Calculated properties

[r2SCAN] Au3Cu7 [C2/m]: average DOS within approximately ±0.2 eV of the Fermi level = 0.266 states/eV per atom, shear modulus (VRH average) = 45.33 GPa, Young's modulus (Voigt–Reuss–Hill average) = 124.3 GPa, νH = 0.371, polycrystalline longitudinal sound velocity = 4.139 km/s, transverse acoustic velocity vT in polycrystalline form = 1.877 km/s
[PBEsol] Ga5Sb2AsS3 [Pmm2]: θD^el = 242.7 K
[r2SCAN] SrO6Br2 [C2/c], on the lattice of BaO6Br2: transverse acoustic velocity vT in polycrystalline form = 1.827 km/s, θD^el = 228.6 K
[RS-DDH] orthorhombic SiS2 [Ibam], -3% biaxial strain in the (010) plane: Im(ñ) at 589 nm = 0.000
[HSE06] Au5Zn4Ge [P4/mmm]: lowest Γ-point phonon frequency excluding acoustic modes (imaginary reported as negative) = 29.34 cm⁻¹
[LDA] V2MoSe6 [P-6m2]: net magnetization = 0.2 Bohr magnetons per atom
[PBEsol] ordered Ga0.75Al0.25N [P3m1], +1.6% uniaxial strain along [0001], other dimensions held: computed energy gap = 2.1 eV; vs measured: Ga0.75Al0.25N (alloy, amorphous): optical gap = 4.1 eV (film, from transmission cutoff near 300 nm, UV-visible transmission)
[MACE-MPA-0 (machine-learned potential)] Nb4W2CoAg [R-3m]: formation energy per atom = 0.2 eV atom⁻¹
[PBEsol] terbium oxytelluride (Tb2O2Te) [I4/mmm]: lattice constant a = 3.907 Å, lattice parameter c = 12.34 Å, calculated density = 8.420 g cm⁻³, average nearest-neighbor distance = 2.473 Å; vs measured: a = 3.939, c = 12.454 Å (diffraction)
[SevenNet-l3i5 (machine-learned potential)] Na3SF [Pm-3m]: volume per atom = 17 A^3/atom
[LC-ωPBE] NaAgI6 [P-1], -0.75% biaxial strain in the (001) plane (remark: doubtful: it relaxed to a cell whose proportions differ from the given one's by over 8%): computed energy gap = 5.4 eV
[LDA] PtNi4Al5 [P4/m] (remark: doubtful: it includes the strain energy of another functional's geometry): formation energy per atom = -0.8 eV atom⁻¹
[TM] Mn3Ir13 [Amm2] (remark: not the ground state): net magnetization = 0.5 Bohr magnetons per atom
[rVV10] C6H14N2Te10 [P-1]: B0 = 15 GPa
[PBEsol] La3Zn2Hg4 [C2/m]: formation energy per atom = -0.5 eV atom⁻¹
[PET-OMat-S (machine-learned potential)] ordered CdSnS0.5Te1.25Se0.25 [P2/m]: shear modulus (VRH average) = 18.55 GPa, Young's modulus (Voigt–Reuss–Hill average) = 49.25 GPa, νH = 0.328, polycrystalline longitudinal sound velocity = 3.378 km/s, transverse acoustic velocity vT in polycrystalline form = 1.711 km/s, θD^el = 188.2 K
[PBEsol] NpCuSbO [P4/nmm], +1.8% shear strain between [110] and [001]: average nearest-neighbor distance = 2.429 Å, shortest Cu–neighbor distance in the first coordination shell = 2.573 Å, longest Cu bond length in the first coordination shell = 2.855 Å
[PBEsol] Sc4AuAg2In [R-3m]: average DOS within approximately ±0.2 eV of the Fermi level = 0.886 states/eV per atom, shear modulus (VRH average) = 33.26 GPa, Young's modulus (Voigt–Reuss–Hill average) = 89.23 GPa, elastic stiffness c11 = 150.9 GPa, elastic stiffness c12 = 74.91 GPa, elastic stiffness c13 = 54.86 GPa
[r2SCAN-L] Ru2CoAl3 [P4/mmm]: volume per atom = 13 A^3/atom
[PBEsol] Ru3Co2Ga5 [R-3m]: calculated density = 10.08 g cm⁻³, average nearest-neighbor distance = 2.520 Å, lattice constant a = 4.152 Å, lattice parameter c = 25.48 Å, average distance from the Ga site to its first coordination shell = 2.635 Å
[r2SCAN] Li4MnVAs3O12 [P1]: calculated density = 3.588 g cm⁻³, lattice constant a = 8.573 Å, b = 8.577 Å, lattice parameter c = 9.367 Å
[r2SCANh] LaInS2 [R-3m], at 0.5 GPa: computed direct band gap = 2.797 eV
[r2SCAN] V11Co [Immm]: volume per atom = 13 A^3/atom
[PBEsol] YFe4Cu3O12 [Im-3], spins parallel: lattice constant a = 7.111 Å, calculated density = 6.417 g cm⁻³, average nearest-neighbor distance = 1.918 Å; vs measured: YFe4Cu3O12 (Im-3): a = 7.308 Å (300 K, diffraction)